Q: What does r²SCAN give for In(Ga) (next to 3 As and 1 P) in tetragonal ordered GaP0.125As0.875 (#121) (1 in 16)?
A: The computed max. energy gap near EF is 0.996 eV and the computed HOMO-LUMO energy gap ΔEHL is 0.996 eV.

Task: estimate the r²SCANh result for Mg2VO3 (Immm).
Answer: computed max. energy gap near EF 3.188 eV, computed HOMO-LUMO energy gap ΔEHL 3.188 eV and maximum spin magnetic moment on a single atom 2.331 μB

Q: What does HSE give for Sr(Ca) (6-fold site) in monoclinic Ca2LaRuO6 (#7) (1 in 8) (remark: not the ground state)?
A: The computed max. energy gap near EF is 2.432 eV, the computed HOMO-LUMO energy gap ΔEHL is 2.432 eV, the total magnetic moment per cell is 12 μB and the maximum spin magnetic moment on a single atom is 1.878 μB.

Q: What does HSE give for rhombohedral Li2MnTeO6 (#146)?
A: The computed max. energy gap near EF is 2.944 eV, the computed HOMO-LUMO energy gap ΔEHL is 2.944 eV and the maximum spin magnetic moment on a single atom is 2.747 μB.

Q: What does TASK give for Se(S) in rhombohedral SrTlSCl (#160) (1 in 7)?
A: The computed max. energy gap near EF is 4.246 eV and the computed HOMO-LUMO energy gap ΔEHL is 4.246 eV.

Task: estimate the GGA-PBEsol result for Hf(Ga) in chalcopyrite copper gallium telluride (#122) (1 in 8).
Answer: computed max. energy gap near EF 0.447 eV and computed HOMO-LUMO energy gap ΔEHL 0.000 eV
When undoped CuGaTe2 (chalcopyrite, I-42d) is measured, the band gap is 1.2 eV (300 K).

Task: estimate the GGA-PBEsol result for neutral F(i) in trigonal K3NaP2O6F2 (#164) (42-atom cell).
Answer: computed max. energy gap near EF 4.907 eV and computed HOMO-LUMO energy gap ΔEHL 0.000 eV

Q: What does GGA-PBEsol give for Ag(Cd) in a sheet of CdI2 (cadmium iodide) (1 in 12)?
A: The computed max. energy gap near EF is 2.102 eV and the computed HOMO-LUMO energy gap ΔEHL is 0.000 eV.

Q: What does DFT-LDA give for Sn(Pb) (site 2 of 2) in monoclinic PbTiO3 (lead titanate) (#15) (1 in 8)?
A: The computed max. energy gap near EF is 2.350 eV and the computed HOMO-LUMO energy gap ΔEHL is 2.350 eV.

Task: estimate the PBEsol+D3(BJ) result for N(O) in orthorhombic TeOF2 (#29) (25% N).
Answer: computed max. energy gap near EF 1.865 eV and computed HOMO-LUMO energy gap ΔEHL 0.162 eV

Task: estimate the HSE result for C(O) (site 1 of 2) in scandium aluminate perovskite (8.33% C).
Answer: computed max. energy gap near EF 1.749 eV, computed HOMO-LUMO energy gap ΔEHL 1.677 eV and total magnetic moment per cell 2 μB

Task: estimate the DFT-LDA result for 2H-WS2 (P63/mmc).
Answer: computed max. energy gap near EF 0.933 eV and computed HOMO-LUMO energy gap ΔEHL 0.933 eV
When it is measured, the band gap is 1.4 eV (layered van der Waals crystal, 300 K, ionic liquid-gated ambipolar transistor transfer curves).

Task: estimate the GW (G0W0 from r²SCAN) result for neutral V(Se) in monoclinic TeSe2 (#5) (24-atom cell).
Answer: computed max. energy gap near EF 0.868 eV and computed HOMO-LUMO energy gap ΔEHL 0.868 eV

Task: estimate the HSE result for tetragonal ordered AlP0.8Sb0.2 (#82).
Answer: computed max. energy gap near EF 2.046 eV and computed HOMO-LUMO energy gap ΔEHL 2.046 eV

Task: estimate the SOGGA11-X result for Ni(Zn) in stannite-type Cu2ZnSiTe4 (1 in 4).
Answer: computed max. energy gap near EF 1.219 eV, computed HOMO-LUMO energy gap ΔEHL 0.000 eV, total magnetic moment per cell 2 μB and maximum spin magnetic moment on a single atom 1.121 μB
In experiments on undoped Cu2ZnSiTe4 (stannite, I-42m), the band gap is 1.47 eV (300 K, direct).

Q: What does HSE give for neutral Ar(i) in orthorhombic Zr3WN6 (#36) (40-atom cell)?
A: The computed max. energy gap near EF is 2.132 eV and the computed HOMO-LUMO energy gap ΔEHL is 2.132 eV.

Task: estimate the r²SCAN result for trigonal Ag2HPO4 (silver hydrogen phosphate) (#151).
Answer: computed max. energy gap near EF 1.746 eV and computed HOMO-LUMO energy gap ΔEHL 1.746 eV

Task: estimate the HLE16 result for neutral Si(S) (site 2 of 6) in monoclinic Ag2In2SiS6 (#9) (44-atom cell) (remark: doubtful).
Answer: computed max. energy gap near EF 0.947 eV
In the lab, undoped Ag2In2SiS6 (Cc) shows an optical gap of 2.06 eV (single crystal, 200 K).

Task: estimate the HSE result for K(Li) in cubic Li2O (lithium oxide) (#225) (1 in 32).
Answer: computed max. energy gap near EF 6.662 eV and computed HOMO-LUMO energy gap ΔEHL 6.662 eV
Experimentally, undoped Li2O (Fm-3m) has a band gap of 8.0 eV (single crystal).

Task: estimate the DD-RSH-CAM result for a neutral Cl vacancy in K3ScCl6 (R-3) (30-atom cell).
Answer: computed max. energy gap near EF 5.156 eV, computed HOMO-LUMO energy gap ΔEHL 1.291 eV, total magnetic moment per cell 1 μB and maximum spin magnetic moment on a single atom 0.716 μB

Q: What does DD-r²SCANH give for Ti substituting for La in NaLa2FeO6 (R-3) (1 in 6) (remark: doubtful)?
A: The computed max. energy gap near EF is 1.741 eV.

Q: What does r²SCAN give for monoclinic In2GaAlP4 (#6)?
A: The computed max. energy gap near EF is 1.664 eV and the computed HOMO-LUMO energy gap ΔEHL is 1.664 eV.
Experimentally, Al0.25Ga0.25In0.5P (alloy, F-43m) has a band gap of 2.25 eV (disordered alloy, at direct-indirect crossover composition).

Task: estimate the GGA-PBEsol result for neutral Ge(Cl) (site 2 of 2) in rhombohedral Li2PbGeCl6 (#146) (40-atom cell).
Answer: computed max. energy gap near EF 1.253 eV and computed HOMO-LUMO energy gap ΔEHL 0.612 eV

Q: What does GGA-PBEsol give for neutral H(i) in orthorhombic ordered Cs0.5Na0.5C (#57) (32-atom cell)?
A: The computed max. energy gap near EF is 2.846 eV and the computed HOMO-LUMO energy gap ΔEHL is 0.000 eV.

Task: estimate the RS-DDH result for delafossite silver indium oxide.
Answer: computed max. energy gap near EF 1.917 eV and computed HOMO-LUMO energy gap ΔEHL 1.917 eV
Experimentally, it has a band gap of 2.0 eV.

Q: What does HSE give for neutral Al(As) in zincblende aluminum arsenide (#216) (54-atom cell)?
A: The computed max. energy gap near EF is 0.397 eV, the total magnetic moment per cell is 2 μB and the maximum spin magnetic moment on a single atom is 0.175 μB.
Experiment gives undoped AlAs (cubic, F-43m) a band gap of 2.16 eV (indirect).

Task: estimate the r²SCAN result for I(Te) in triclinic Pb4S2SeTe (#2) (1 in 4).
Answer: computed max. energy gap near EF 0.716 eV and computed HOMO-LUMO energy gap ΔEHL 0.000 eV

Q: What does HSE give for Na(Hf) in zircon-type hafnium silicate (16.7% Na)?
A: The computed max. energy gap near EF is 4.428 eV, the computed HOMO-LUMO energy gap ΔEHL is 0.000 eV, the total magnetic moment per cell is 3 μB and the maximum spin magnetic moment on a single atom is 0.439 μB.
Experiment gives undoped HfSiO4 (amorphous) a band gap of 6.0 eV.

Q: What does HSE give for Te substituting for P in B2NP (Pmc21) (1 in 16)?
A: The computed max. energy gap near EF is 1.521 eV and the computed HOMO-LUMO energy gap ΔEHL is 0.000 eV.

Task: estimate the HSE result for monoclinic RuOsTe4 (#10).
Answer: computed max. energy gap near EF 1.174 eV and computed HOMO-LUMO energy gap ΔEHL 1.174 eV

Q: What does HSE give for Cr substituting for Ni (site 1 of 3) in Mg3Ni5O8 (R-3m) (1 in 10) (remark: not the ground state)?
A: The computed max. energy gap near EF is 3.511 eV, the computed HOMO-LUMO energy gap ΔEHL is 0.000 eV, the total magnetic moment per cell is 20 μB and the maximum spin magnetic moment on a single atom is 2.859 μB.

Q: What does r²SCAN+D3(BJ)-ATM give for neutral V(Na) (next to 6 Se) in rhombohedral NaZnSeH (#166) (32-atom cell)?
A: The computed max. energy gap near EF is 2.823 eV and the computed HOMO-LUMO energy gap ΔEHL is 0.000 eV.